When Ag3Mg (Pm-3m) is measured, a = 4.109 Å (diffraction). When L12 Ag3Mg in Pm-3m is calculated with PBEsol, the density is 8.515 g/cm^3, the mean nearest-neighbour (NN) spacing is 2.884 Å, the unit cell dimension a is 4.079 Å and the average distance from the Mg site to its 12 nearest neighbors is 2.884 Å.

Experiment gives unstrained SiC (β, F-43m) a density of 3.15 g/cm³ (single crystal, whisker). When 3C-carborundum (-2.4% axial strain in the [110] direction) is calculated with PBEsol, the density is 3.277 g/cm^3, the mean nearest-neighbour (NN) spacing is 1.868 Å, the shortest C–neighbor distance in the first coordination shell is 1.868 Å, the longest C–X distance (X = first-shell neighbor) is 1.884 Å and the ⟨ε⊥⟩ is 0.367 %.

As measured, PdZn (P4/mmm) has a = 2.899, c = 3.346 Å (diffraction). We ran PBEsol on L10 PdZn in P4/mmm and found that its density is 10.39 g/cm^3, its mean nearest-neighbour (NN) spacing is 2.628 Å, its unit cell dimension a is 2.864 Å, its c-axis length is 3.349 Å and its average distance from the Pd site to its 12 nearest neighbors is 2.706 Å.

We ran PBEsol on Sr2SO in P4/mmm and found that its density is 4.157 g/cm^3, its mean nearest-neighbour (NN) spacing is 2.813 Å, its mean O–neighbor distance (6 nearest neighbors) is 2.815 Å and its mean S–neighbor distance (6 nearest neighbors) is 2.815 Å.

When monoclinic O4OsZn in P2/c is calculated with r2SCAN, the density is 8.140 g/cm^3, the mean nearest-neighbour (NN) spacing is 1.904 Å, the unit cell dimension a is 4.553 Å, the unit-cell edge length b is 5.617 Å, the c-axis length is 5.103 Å and the lattice angle β of the conventional cell is 92.37 degrees.

We ran PBEsol on tetragonal C2HfNb in P4/mmm and found that its density is 10.60 g/cm^3, its mean nearest-neighbour (NN) spacing is 2.253 Å, its mean Hf–neighbor distance (6 nearest neighbors) is 2.262 Å and its mean Nb–neighbor distance (6 nearest neighbors) is 2.262 Å.

Experimentally, unstrained AlSb (zincblende, F-43m) has a density of 4.22 g/cm³. We ran PBEsol on cubic aluminium antimonide in F-43m (-3% axial strain in the [110] direction) and found that its density is 4.301 g/cm^3, its mean nearest-neighbour (NN) spacing is 2.643 Å, its shortest Al–neighbor distance in the first coordination shell is 2.643 Å, its longest Al–X distance (X = first-shell neighbor) is 2.662 Å and its ⟨ε⊥⟩ is 0.764 %.

We ran PBEsol on orthorhombic PtRuW2 in Pmm2 and found that its density is 18.66 g/cm^3, its mean nearest-neighbour (NN) spacing is 2.720 Å, its unit cell dimension a is 2.759 Å, its unit-cell edge length b is 4.446 Å, its c-axis length is 4.816 Å and its average distance from the Ru site to its 12 nearest neighbors is 2.754 Å.

Measurements on ZnSe (P63mc) find a density of 5.26 g/cm³ (wurtzite, 300 K) and a = 3.98, c = 6.53 Å (wurtzite). When wurtzite zinc monoselenide is calculated with PBEsol, the density is 5.345 g/cm^3, the mean nearest-neighbour (NN) spacing is 2.441 Å, the unit cell dimension a is 3.980 Å, the c-axis length is 6.540 Å and the average distance from the Zn site to its 4 nearest neighbors is 2.442 Å.

When tetragonal AgCo2W in P4/mmm is calculated with PBEsol, the density is 13.28 g/cm^3, the mean nearest-neighbour (NN) spacing is 2.567 Å, the unit cell dimension a is 3.958 Å, the c-axis length is 3.270 Å and the average distance from the W site to its 12 nearest neighbors is 2.644 Å.

We ran PBEsol on cubic GaRh in P213 and found that its density is 10.34 g/cm^3, its mean nearest-neighbour (NN) spacing is 2.506 Å, its unit cell dimension a is 4.805 Å and its average distance from the Rh site to its 13 nearest neighbors is 2.750 Å.

We ran PBEsol on Ba2Mg4BiAs3 in Cm and found that its density is 4.764 g/cm^3, its mean nearest-neighbour (NN) spacing is 2.838 Å, its unit cell dimension a is 17.46 Å, its unit-cell edge length b is 4.561 Å, its c-axis length is 7.901 Å and its lattice angle β of the conventional cell is 116.8 degrees.

We ran PBEsol on CuAu-ordered Ga2SbAs in P-4m2 and found that its density is 5.458 g/cm^3, its mean nearest-neighbour (NN) spacing is 2.523 Å, its mean Sb–neighbor distance (4 nearest neighbors) is 2.612 Å and its mean As–neighbor distance (4 nearest neighbors) is 2.493 Å.

We ran PBEsol on ZrLi in Pm-3m and found that its density is 4.448 g/cm^3, its mean nearest-neighbour (NN) spacing is 2.877 Å, its unit cell dimension a is 3.322 Å and its average distance from the Li site to its 8 nearest neighbors is 2.877 Å.

We ran r2SCAN on SiSn in P-6m2 and found that its density is 4.496 g/cm^3, its mean nearest-neighbour (NN) spacing is 2.485 Å, its unit cell dimension a is 4.232 Å, its c-axis length is 6.992 Å and its average distance from the Sn site to its 4 nearest neighbors is 2.660 Å.

We ran PBEsol on tetragonal CuIr in P4/mmm and found that its density is 16.43 g/cm^3, its mean nearest-neighbour (NN) spacing is 2.629 Å, its unit cell dimension a is 2.645 Å, its c-axis length is 3.695 Å and its average distance from the Cu site to its 12 nearest neighbors is 2.634 Å.